When SrCaAuAg [F-43m] is calculated with DFT (LDA), the formation energy per atom is -0.51 eV/atom.
We ran DFT (r2SCAN) on Ru3WO8 [Immm] and found that its volume per atom is 10.7 Å³/atom.
When Sc3RuAg2 [P4/mmm] (+1% axial strain in the [001] direction) is calculated with DFT (r2SCAN), the frequency of the lowest Γ-point optical mode (negative values denote imaginary frequencies) is 75.41 cm^-1.
We ran DFT (LDA) on Ba2OsBiO6 [R-3] (-0.75% uniaxial strain along [1-100]) (remark: not the ground state) and found that its magnetic moment per atom is 0.30 Bohr magnetons per atom.
When Cu2InBSe4 [I-4] is calculated with hybrid DFT (HSE06), the computed bandgap is 1.77 eV.
We ran DFT (r2SCAN) on dimagnesium silicate (Mg2SiO4) [Imma] (remark: without LO-TO splitting) and found that its top zone-centre optical mode is 781 cm^-1. In experiments on Mg2SiO4 (spinel, Fd-3m), the highest zone-centre phonon is 837 cm⁻¹ (powder, micro-Raman).
When akimotoite (MgSiO3) [R-3] (-1.5% uniaxial strain along [1-100]) is calculated with DFT-PBEsol, the volume per atom is 8.8 Å³/atom. When unstrained MgSiO3 (R-3) is measured, the volume is 8.75 Å³/atom (diffraction).
We ran hybrid DFT (HSE06) on RuRh2Pt [I-4m2] (+1.5% uniaxial strain along [001], other dimensions held) (remark: without LO-TO splitting) and found that its top zone-centre optical mode is 209 cm^-1.
We ran r²SCAN+SOC on Ba3Sr2N2S2 [Cm] and found that its formation energy per atom is -1.35 eV/atom.
We ran DFT-PBEsol on MoPt2-type CrNi2 [Immm] and found that its density of states N(E) averaged over approximately E_F ± 0.2 eV is 0.930 states/eV per atom and its mean Fermi speed is 2.846 10⁵ m/s.
We ran DFT (r2SCAN) on MgCdSi2As4 [I-4] and found that its m_e* is 0.23 mₑ.
We ran DFT (r2SCAN) on Ga3AsSb2 [P-4m2] and found that its formation energy per atom is -0.28 eV/atom.
When karelianite (vanadium trioxide) (under biaxial strain of -3% in the (10-10) plane) is calculated with vdW-DF-cx, the magnetic moment per atom is 0.41 Bohr magnetons per atom.
When AuCu2PSe4 [I-42m] is calculated with hybrid DFT (HSE06), the computed bandgap is 0.89 eV.
When Ag2MgGeTe4 [I-42m] (using the K2MgGeTe4 cell parameters) is calculated with DFT (r2SCAN) (remark: doubtful: the gap is so narrow that the bands may be crossed or inverted), the computed bandgap is 0.09 eV.
We ran M05 on Cd2Zn3Te5 [I-4m2] and found that its computed bandgap is 2.57 eV. When Cd0.4Zn0.6Te (alloy, zincblende, F-43m) is measured, the optical gap is 1.7 eV (film, direct, thermally evaporated, annealed at 400 C in Ar, UV-VIS-NIR spectroscopy).
We ran DFT (r2SCAN) on LaAu2Zn2 [I4/mmm] (+1% axial strain in the [001] direction) and found that its frequency of the lowest Γ-point optical mode (negative values denote imaginary frequencies) is 52.43 cm^-1.
We ran DFT (r2SCAN) on YP2 [P6/mmm] and found that its density of states N(E) averaged over approximately E_F ± 0.2 eV is 0.338 states/eV per atom and its mean Fermi speed is 10.27 10⁵ m/s.
When MgAl2TiO6 [R3] is calculated with RPA@r²SCAN, the formation energy per atom is -3.25 eV/atom.
When AgAlSiTe2Se2 [C2] is calculated with hybrid DFT (HSE06), the computed bandgap is 2.54 eV.
We ran DFT-PBEsol on InAuZrCl6 [P3m1] and found that its m_e* is 0.64 mₑ.
We ran WC on NbRu2Cu [P4/mmm] and found that its density of states N(E) averaged over approximately E_F ± 0.2 eV is 1.032 states/eV per atom and its mean Fermi speed is 3.117 10⁵ m/s.
We ran DFT (r2SCAN) on Hf2GeN4 [P-3m1] and found that its ρ is 8.411 g/cm^3, its average nearest-neighbor distance is 1.922 angstrom, its lattice constant a is 3.535 angstrom, its unit-cell parameter c is 8.858 angstrom and its avg. NN distance at the Ge site (2 neighbors) is 1.690 angstrom.
We ran BEEF-vdW on Ta4Cr3 [P6/mmm] (remark: without LO-TO splitting) and found that its top zone-centre optical mode is 304 cm^-1.
When YRh2Zn3 [P6/mmm] is calculated with r²SCAN+rVV10, the density of states N(E) averaged over approximately E_F ± 0.2 eV is 0.507 states/eV per atom.
We ran MACE-MPA-0 (machine-learned potential) on cubic cuprous nitride (under biaxial strain of +1.6% in the (110) plane) and found that its strain-induced change in total energy is 3.184 meV/atom and its average in-plane stress (tensile positive) is 2.296 GPa.
We ran DFT-PBEsol on Sr4Se3Te [I4/mmm] (remark: without LO-TO splitting) and found that its top zone-centre optical mode is 168 cm^-1.
When MnCo2AuN [P4/mmm] is calculated with hybrid DFT (HSE06) (remark: without LO-TO splitting), the top zone-centre optical mode is 659 cm^-1.
When RuAl2 [I4/mmm] (+0.75% axial strain in the [001] direction) is calculated with N12, the strain-induced change in total energy is 0.462 meV/atom and the uniaxial stress (+ tensile, − compressive) is 1.400 GPa.
When InAl2P2Sb [I-4m2] is calculated with GW (G₀W₀@PBE), the computed bandgap is 1.60 eV.
When ZrMoSi2 [P21/m] (on the lattice of ZrTiSi2) is calculated with HISS, the density of states N(E) averaged over approximately E_F ± 0.2 eV is 0.481 states/eV per atom.
When Pt3PdSi2 [C222] is calculated with DFT (r2SCAN), the B_0 is 214 GPa.